Computed values

When rock-salt CaS is calculated with GGA-PBEsol, the bulk modulus B_0 is 62 GPa. In the lab, it shows a bulk modulus of 64 GPa.

We ran GGA-PBEsol on Sr₄Te₃Se (Pm3̄m) and found that its bulk modulus B_0 is 37 GPa.

We ran GGA-PBE on V (Im3̄m) and found that its bulk modulus B_0 is 184 GPa. When it is measured, the bulk modulus is 161.9 GPa (isothermal).

When pyrite FeS₂ (Pa3̄) is calculated with GGA-PBEsol, the bulk modulus B_0 is 183 GPa. In the lab, FeS2 (Pa-3) shows a bulk modulus of 142.7 GPa (295 K, Voigt-Reuss-Hill average of measured elastic constants).

We ran GGA-PBEsol on CuS2 (Pa-3) and found that its bulk modulus B_0 is 94 GPa. Experimentally, CuS2 (Pa-3) has a bulk modulus of 98.8 GPa (powder, X-ray diffraction to 7 GPa).

We ran PET-OMAD-S (machine-learned potential) on Li₄MgZn₃As₄ (P4̄3m) and found that its bulk modulus B_0 is 54 GPa.

When HfCo₂Si₂ (I4/mmm) is calculated with GGA-PBEsol, the bulk modulus B_0 is 207 GPa.

When CdZrO₃ (R3̄) is calculated with PET-OMAD-S (machine-learned potential), the bulk modulus B_0 is 145 GPa.